Computed values

Task: estimate the PBE0@PBE result for Cs2Y2S3O (Pm).
Answer: calculated smallest direct gap 3.761 eV

Q: What does GGA-PBEsol give for Sc2In2GaN5 (Cm) (shear strain of +1.5% between the [100] and [010] directions)?
A: The hole mass (harmonic mean over directions) is 0.475 m_e, the energy relative to the unstrained cell is 0.550 meV/atom and the shear stress is 1.029 GPa.

Task: estimate the GGA-PBE result for CuZnO2 (Pmc21).
Answer: volume 12.2 Å³ per atom

Q: What does SevenNet-0 (machine-learned potential) give for YGa7N8 (Cmmm)?
A: The volume is 10.4 Å³ per atom.

Q: What does DFT-LDA give for ZrN (zirconium(III) nitride) (F-43m)?
A: The density is 5.961 g/cm³, the mean distance to the nearest neighbour is 2.119 Å, the lattice constant a is 4.895 Å and the mean distance from the Zr site to its 4 nearest neighbours is 2.119 Å.
Experimentally, ZrN (cubic, Fm-3m) has a density of 7.32 g/cm³ (293 K).

Task: estimate the HSE06@PBE result for tetragonal tungstia (P4/ncc).
Answer: calculated band gap 2.62 eV
As measured, WO3 (phase not stated) has a band gap of 2.8 eV (orthorhombic).

Task: estimate the WC result for CaHCl (calcium hydride chloride) (P63/mmc).
Answer: volume 16.5 Å³ per atom
In experiments on CaHCl (P4/nmm), the volume is 16.96 Å³/atom (diffraction).

Q: What does r²SCAN give for a two-dimensional (2D) nanosheet of TaSn3Se8 (ε_biax = +1% in plane) (remark: doubtful)?
A: The density of states within about 0.2 eV of the Fermi level is 0.241 states/eV per atom.

Q: What does PBE+D3(BJ) give for B2NP (P-6m2)?
A: The lowest optical phonon at the zone centre (negative if imaginary) is -209.8 cm⁻¹.

Task: estimate the BLYP result for Mn3Co3S8 (R-3m) (+2.4% biaxial strain in (0001), no Poisson relaxation).
Answer: density of states within about 0.4 eV of the Fermi level 0.609 states/eV per atom, spin polarisation near the Fermi level 24.81 % and largest spin moment on one atom 3.002 μB

Task: estimate the vdW-DF-C09 result for NbWN2Cl2 (Cm) (+2.4% biaxial strain in the (100) plane).
Answer: calculated band gap 0.00 eV

Task: estimate the GGA-PBEsol result for MgZnSnO4 (Imma) (at 1.5 gigapascals).
Answer: electron effective mass 0.28 electron masses